Computed values

In₂GeSiO₇ (Cm) by r²SCAN+D3(BJ)-ATM → computed smallest direct gap 3.194 eV
BAl₃C₃ (P6₃/mmc) by r²SCAN+rVV10 → computed band gap 0.00 eV
B2 CoFe, at 3 gigapascals by DFT (PBEsol) → lattice constant a 2.799 Å, density 8.695 g/cm³, mean distance to the nearest neighbour 2.424 Å, shortest distance from Co to its first shell of neighbours 2.424 Å, longest distance from Co to its first shell of neighbours 2.424 Å, change in volume -1.315 % [experiment: CoFe (CsCl type, Pm-3m) at ambient pressure: a = 2.857 Å; CoFe (wairauite, Pm-3m) at ambient pressure: density = 8.2 g/cm³]
WHfSTe₃ (P3m1) by r²SCAN+rVV10 → density of states within about 0.2 eV of the Fermi level 0.258 states/eV per atom
Sn2Si3C5 (R3m) by MACE-MPA-0 (machine-learned potential) → energy of formation 0.25 eV per atom
ScCuCo2S4 (P4/mmm) by SevenNet-0 (machine-learned potential) (remark: doubtful: it relaxed to a cell whose proportions differ from the given one's by over 8%) → volume 16.3 Å³ per atom
WReS₄, 2D form by r2SCAN meta-GGA → work function 4.26 eV
zirconium dioxide (ZrO₂) (C2/m) by PBEsol+U (remark: doubtful) → hole mass (harmonic mean over directions) 3.663 m_e
delta′-NbN (P63/mmc), started as P63/mmc (form 2) by r2SCAN meta-GGA → density of states within about 0.2 eV of the Fermi level 0.181 states/eV per atom, mean Fermi velocity 4.542 10⁵ m/s, energy relative to the P63/mmc (form 1) structure -218.9 meV/atom
W2Se3Te (P3m1), at 4 GPa by rev-vdW-DF2 → lattice constant a 3.314 Å, lattice constant c 12.79 Å, density 9.998 g/cm³, mean distance to the nearest neighbour 2.566 Å, shortest distance from Te to its first shell of neighbours 2.706 Å, longest distance from Te to its first shell of neighbours 2.706 Å
Zn₂SSe (P3m1), ε_[112̄0] = -1%, uniaxial by DFT (PBE) → energy relative to the unstrained cell 0.607 meV/atom, uniaxial stress, positive in tension -0.808 GPa
Al₃GaN₄ (Pm3̄m), at 4 gigapascals by PET-OMat-S (machine-learned potential) → volume 8.6 Å³ per atom
KYTi₂O₆ (Amm2), using the KLaTi₂O₆ cell parameters by DFT (PBE) → mean electron mass 1.50 electron masses
monoclinic Nb₆C₅, (001) biaxial strain, ε = +1.2% by DFT (PBEsol) → volume 12.1 Å³ per atom [experiment: unstrained Nb6C5 (C2/m): volume = 12.00 Å³/atom (diffraction)]
PbSnSSe (P4/mmm) by DFT (PBE) → energy of formation -0.46 eV per atom
Sb₄Se₃Te₃ (Pm), uniaxially strained by -3% along [100], zero transverse strain by PBEsol0 → computed band gap 1.21 eV [experiment: unstrained Sb2Se1.5Te1.5 (alloy): optical gap = 0.09 eV (optical properties)]